Simulation summary

formula  space group  system  method  result  experiment
Zn3Cd2S2Te3  Cm  -  PET-MAD-S 1.6 (machine-learned potential)  transverse speed of sound in a polycrystal 2.000 km/s; elastic Debye temperature 222.0 K  -
Ga2GeTe  I-42d  +3% biaxial strain in the (001) plane  DFT (PBEsol)  lowest optical phonon at the zone centre (negative if imaginary) 55.67 cm⁻¹  -
ordered Sn1.5Ge0.5C  Imm2  -  r2SCAN meta-GGA  lowest optical phonon at the zone centre (negative if imaginary) 63.17 cm⁻¹  -
GdInO3 (gadolinium indate)  R-3c  -  DFT (PBEsol)  volume 13.3 Å³/atom  GdInO3 (P63cm): volume = 14.27 Å³/atom (273 K, diffraction)
Au2CoSnS4  I-42m  -  PET-OMat-S (machine-learned potential)  volume 22.5 Å³/atom  -
ordered InP0.8Sb0.2  Cm  +3% uniaxial strain along [100]  DFT (PBEsol)  lowest optical phonon at the zone centre (negative if imaginary) 41.11 cm⁻¹  -
TaNb2Mo5  I4/mmm  -  DFT (PBEsol)  density of states within about 0.2 eV of the Fermi level 0.529 states/eV per atom  -
Ni3AgAu2In6  R-3  -  r2SCAN meta-GGA  lattice constant a 7.233 Å; lattice constant c 15.67 Å; density 9.591 g/cm³; mean distance to the nearest neighbour 2.623 Å; shortest distance from In to its first shell of neighbours 2.637 Å; longest distance from In to its first shell of neighbours 2.858 Å  -